Compound, Symmetry, System, Method, Remark, Result, lab value
orthorhombic VWN₂, Imm2, -2% uniaxial strain along [100], PET-MAD-S 1.6 (machine-learned potential), -, "strain energy per atom 5.548 meV/atom; uniaxial stress (+ tensile, − compressive) -9.644 GPa", -
B2 ruthenium monoaluminide, -, -1.5% biaxial strain in the (001) plane, PBE, -, average volume per atom 13.4 Å³ per atom, unstrained RuAl (Pm-3m): volume 13.39 Å³/atom (diffraction)
tetragonal Ba₃ZrSn₂O₉, P4/mmm, -, PBE, -, a 4.204 Å; c-axis length 12.54 Å; mass density 6.630 g/cc; average nearest-neighbor distance ⟨dNN⟩ 2.263 Å; shortest Ba–X distance (X in the first shell) 2.943 Å; longest Ba–neighbour distance in the first coordination sphere 2.985 Å, -
monoclinic Ba₂BiTaO₆, -, -, PBE, -, Voigt–Reuss–Hill shear modulus 45.87 GPa; polycrystalline Young's modulus (Hill) 122.4 GPa; relative total energy (Fm3̄m phase taken as zero) -20.61 meV/atom; VRH Poisson's ratio 0.334; longitudinal sound velocity vl (polycrystalline) 4.845 km/s, -
cubic Ca₂OsH₆, Fm3̄m, -, PBE, -, average volume per atom 10.5 Å³ per atom, -
monoclinic ordered Ge₀.₃Si₀.₇, Cm, +1% biaxial strain in the (100) plane, LDA, -, average electron effective mass 0.26 m_e, -
Ir2Cu, I4/mmm, -, RPBE, doubtful: it includes the strain energy of another functional's geometry, formation enthalpy 0.12 eV atom⁻¹, -
zinc blende indium(III) arsenide, -, -1.5% biaxial strain in the (001) plane, MACE-MPA-0 (machine-learned potential), -, strain energy per atom 2.290 meV/atom; average in-plane stress (σxx + σyy)/2 (tensile > 0) -0.830 GPa, -
FePd, C2/m, -, PBE, -, average of the 12 shortest interatomic distances from the Fe site 2.698 Å, -
rhombohedral Ca₂P, R3̄m, -1% biaxial strain in the (0001) plane, LAK, -, DOS near EF (about ±0.2 eV) 0.434 states/eV per atom; avg. Fermi velocity vF 3.930 10⁵ m/s, -
orthorhombic AuCuHg₂Si₂, F222, at 10 GPa, SevenNet-l3i5 (machine-learned potential), -, average volume per atom 17.0 Å³ per atom, -
orthorhombic Sb₂WO₆, Aea2, -, PET-OMAD-S (machine-learned potential), -, average volume per atom 13.5 Å³ per atom, "Sb2WO6 (P-1): volume 14.04 Å³/atom (295 K, diffraction)"
orthorhombic ordered Sn₀.₅Ge₀.₅Te, Pmn2₁, "+1.6% biaxial strain in the (010) plane, other dimensions held", rVV10, -, average nearest-neighbor distance ⟨dNN⟩ 2.912 Å; shortest Te–X distance (X in the first shell) 2.810 Å; longest Te–neighbour distance in the first coordination sphere 3.053 Å, -
NaCl-type indium(III) antimonide, -, -, PW91, -, DOS near EF (about ±0.2 eV) 0.670 states/eV per atom; avg. Fermi velocity vF 9.571 10⁵ m/s, -
orthorhombic TaNiSi₂, Pmn2₁, -, PBE, -, mass density 9.119 g/cc; average nearest-neighbor distance ⟨dNN⟩ 2.438 Å; a 4.080 Å; lattice constant b 5.355 Å; c-axis length 4.931 Å; average of the 16 shortest interatomic distances from the Ta site 2.937 Å, -
orthorhombic Cs₂SnBr₃I₃, Fmm2, -, PBE, doubtful: it includes the strain energy of another functional's geometry, formation enthalpy -1.19 eV atom⁻¹, -
Y2CN, R-3m, -, PBE, -, DOS near EF (about ±0.2 eV) 0.692 states/eV per atom; avg. Fermi velocity vF 3.665 10⁵ m/s; Voigt–Reuss–Hill shear modulus 73.16 GPa; polycrystalline Young's modulus (Hill) 186.6 GPa; single-crystal elastic constant C11 228.4 GPa; single-crystal elastic constant C12 104.6 GPa, -
tetragonal ordered NaMg₀.₅Zn₀.₅As, P4̄m2, +1% biaxial strain in the (001) plane, LDA, without LO-TO splitting, top zone-centre optical mode 317 cm-1, -
Pb2SnTiO6, P4mm, -1.2% uniaxial strain along [110], PBEsol, -, calculated smallest valence-to-conduction band gap at the same k-point 1.958 eV, -
cubic potassium hexachloromolybdate(IV), Fm3̄m, +1.5% biaxial strain in the (111) plane, PET-OMat-S (machine-learned potential), -, strain energy per atom 0.815 meV/atom; average in-plane stress (σxx + σyy)/2 (tensile > 0) 0.302 GPa, -
cubic Li₃Ge, Fm3̄m, -, PBE, -, lowest optical phonon frequency at Γ (imaginary shown as negative) 214.4 cm-1, -
rhombohedral ordered In₀.₅Ga₀.₅Se, R3m, "+3% biaxial strain in the (0001) plane, other dimensions held", PET-OMat-S+D3(BJ) (machine-learned potential), -, strain energy per atom 13.79 meV/atom; average in-plane stress (σxx + σyy)/2 (tensile > 0) 2.573 GPa, -
hexagonal zirconium mononitride, P6₃/mmc, +1.5% uniaxial strain along [11-20], LDA, -, mean transverse normal strain -0.328 %, -
In2NSb, P-4m2, at 3 GPa, r2SCAN, -, DOS near EF (about ±0.2 eV) 0.378 states/eV per atom; avg. Fermi velocity vF 4.778 10⁵ m/s, -
trigonal ordered W₀.₂₅Mo₀.₇₅S₀.₇₅Se₁.₂₅, P3m1, +2.4% biaxial strain in the (0001) plane, HSE06@PBE, -, calculated electronic band gap 0.76 eV, -
orthorhombic TiNbO₄, Pmn2₁, -, PBE, -, a 2.976 Å; lattice constant b 9.566 Å; c-axis length 4.785 Å; mass density 4.991 g/cc; average nearest-neighbor distance ⟨dNN⟩ 1.988 Å; shortest interatomic distance involving Nb 1.990 Å, -
TaWCo6, P4/mmm, -, LAK, -, DOS near EF (about ±0.2 eV) 0.297 states/eV per atom; spin polarization ratio near the Fermi energy -80.82 %; largest single-site spin moment (m_max) 0.837 Bohr magnetons, -
trigonal ordered Sn₀.₅Si₁.₅GeC, P3m1, -, PET-MAD-S 1.6 (machine-learned potential), without LO-TO splitting, top zone-centre optical mode 825 cm-1, -
monoclinic LiAg₇O₄, C2/m, -, PBEsol, -, a 6.384 Å; lattice constant b 6.795 Å; c-axis length 9.134 Å; mass density 6.925 g/cc; average nearest-neighbor distance ⟨dNN⟩ 1.973 Å; angle β between the conventional lattice vectors a and c 90.82 degrees, -
tetragonal Fe₂CoNi₅, P4/mmm, -, PBEsol, -, a 4.905 Å; c-axis length 3.524 Å; mass density 9.089 g/cc; average nearest-neighbor distance ⟨dNN⟩ 2.450 Å, -
orthorhombic Mo₃NbC₃Si, Immm, on the lattice of Ta3NbC3Si, LAK, -, DOS near EF (about ±0.2 eV) 0.724 states/eV per atom, -
monoclinic ordered Ge₁.₅Sn₁.₅N₄, Pm, -, HSE06@PBE, -, calculated electronic band gap 1.68 eV, -